First-principles data

Mg3Zr4 (P63/m), Al substituting for Mg, 1 in 12 | DFT-LDA (remark: doubtful: it includes the strain energy of another functional's geometry) | substitution energy -0.64 eV
Fr2N2Br (C2/m), (010) surface, 7.4 Å film | r²SCAN | surface energy 0.16 J/m2
monoclinic BaNb2O6 (C2/m, monoclinic), neutral interstitial Cu, cell size N_atoms = 27 | AM05 (remark: doubtful) | net spin moment of the cell 0.000 μB | largest spin moment on one atom 0.000 μB
tetragonal MnAu7 (I4/mmm, tetragonal), neutral native Mn interstitial, cell size N_atoms = 32 | optPBE-vdW | density of states within about 0.4 eV of the Fermi level 0.396 states/eV per atom | spin polarisation near the Fermi level -4.35 % | net spin moment of the cell 3.945 μB | largest spin moment on one atom 3.889 μB
tetragonal Ag4In (I4/m, tetragonal) | PET-MAD-S 1.6 (machine-learned potential) | formation energy -0.03 eV/atom
orthorhombic Au2Ag3 (Immm, orthorhombic), (010) face, 4.1 Å thick layer | MS-B86bl (remark: doubtful: it includes the strain energy of another functional's geometry) | surface energy 0.98 J/m2
tetragonal CaCu2Bi2O4Se2 (I4/mmm, tetragonal), neutral antisite Bi on the Cu sublattice, cell size N_atoms = 33 | rVV10 | density of states within about 0.4 eV of the Fermi level 0.495 states/eV per atom
Ca2RhIr3Sn4 (C222) | r²SCAN | density of states within about 0.4 eV of the Fermi level 0.471 states/eV per atom
KTlCl4 (I41/a), (101) surface, 12.6 Å film | r²SCAN | ionization potential 7.29 eV
trigonal V3CoNi2Si3 (P3m1, trigonal), (11-20) face, 5.6 Å thick layer | GGA-PBEsol | work function 4.55 eV
rhombohedral BaSr2Cu (R3m, rhombohedral), Ca-for-Sr substitution (site 2 of 2), on 1 of 14 sublattice sites | mBEEF | density of states within about 0.4 eV of the Fermi level 1.004 states/eV per atom
tetragonal ordered Hf2Ge0.5Si0.5 (P4/mcc, tetragonal), (101) face, 10.2 Å thick layer | HSE | density of states within about 0.2 eV of the Fermi level 0.379 states/eV per atom
monoclinic VSiO3 (C2/c, monoclinic), (001) face, 5.0 Å thick layer | HSE03 (remark: not the ground state) | largest spin moment on one atom 2.047 μB
hexagonal NbIr3 (P6_3/mmc, hexagonal), (10-10) face, 9.6 Å thick layer | TM | density of states within about 0.2 eV of the Fermi level 0.862 states/eV per atom
tetragonal Ti2NiAu (P4mm, tetragonal) | r²SCAN | lattice constant a 3.167 Å | lattice constant c 6.021 Å
tetragonal Cu2AsO4 (I4_1/amd, tetragonal), Si-for-As substitution, on 1 of 4 sublattice sites | r²SCAN | lattice constant a 5.561 Å | lattice constant c 10.11 Å | mean distance from the doped site to its 4 nearest neighbours 1.645 Å | change in volume per atom -1.734 %
Mg2Zn4S3Se3 (Cm), neutral S vacancy (site 1 of 3), 24-atom cell | r²SCAN | calculated widest gap near the Fermi level 1.806 eV | calculated gap between filled and empty levels 1.806 eV
hexagonal Mo2CuAl3 (P6_3/mmc, hexagonal) | OFR2 | density of states within about 0.4 eV of the Fermi level 0.481 states/eV per atom
orthorhombic HfNbTi2O8 (Pmm2, orthorhombic), neutral missing O atom (site 5 of 8), 24-atom host supercell, chemical potentials taken from the elemental phases | r²SCAN | formation energy 5.81 eV
tetragonal ordered In0.8Ga0.2P0.8As0.2 (I-4m2, tetragonal), (100) face, 4.1 Å thick layer | HISS+SOC | ionization potential 5.82 eV
monoclinic Mn3Rh2Se8 (C2/m, monoclinic), Ru-for-Rh substitution, on 1 of 4 sublattice sites | PBEsol+DMFT (remark: not the ground state) | largest lasting moment of a d shell in the paramagnet 4.398 μB | largest instantaneous moment of a d shell 4.452 μB
tetragonal U2BiN2 (I4/mmm, tetragonal) | PET-OMat-S (machine-learned potential) | volume 19.2 Å³/atom [measured: volume = 19.37 Å³/atom (diffraction)]
monoclinic Ag2In2S3O (Pm, monoclinic) | GGA-PBEsol | mean distance from O to its 4 nearest neighbours 2.222 Å | mean distance from S to its 4 nearest neighbours 2.557 Å
Sn3S4Se2, neutral antisite Se on the Sn sublattice (next to 5 S and 1 Se) in a sheet, cell size N_atoms = 27 | HSE06@PBE | calculated widest gap near the Fermi level 1.909 eV | calculated gap between filled and empty levels 1.909 eV